DFT results

Within r2SCAN+rVV10, Li2CaGeO4 (space group I-42m) (-1% biaxial strain in the (001) plane) is found to have a calculated smallest valence-to-conduction band gap at the same k-point of 5.092 eV.
IrRhNiAl3 (space group #99) was studied in PBE, where its electronic DOS in a window of about ±0.2 eV centered on the Fermi energy equals 0.440 states/eV per atom.
Within rev-vdW-DF2, GeBi3SbTe7 (space group #156) ((0001)-plane biaxial strain: +3%, cell clamped out of plane) is found to have a mean nearest-neighbor separation of 3.111 angstrom, a min. Ge–1NN distance of 3.068 angstrom and a first-shell Ge bond distance (max.) of 3.079 angstrom.
Cr3Si-type Mo3Pt (-2.4% strain along [111], no Poisson relaxation) was studied in EAM (force field), where its ΔE vs. the undeformed cell equals 10.96 meV per atom and its σ_uniaxial (tensile > 0) equals -9.131 GPa.
MgSiO3 perovskite was studied in PET-OMat-S+D3(BJ) (machine-learned potential), where its cell volume per atom equals 8.2 Å³ per atom. When it is measured, the volume is 8.14 Å³/atom (298 K, diffraction).
FeCoB2 (space group #26) was studied in LDA, where its cell volume per atom equals 7.5 Å³ per atom.
In2GaAlP4 (space group P1) (P1 order with 50% unlike pairs) was studied in PBEsol, where its cell volume per atom equals 22.7 Å³ per atom.
Hg2TeS (space group P-4m2) was studied in Stillinger-Weber (force field) (remark: without LO-TO splitting), where its maximum zone-center phonon frequency (no LO-TO splitting) equals 332 1/cm.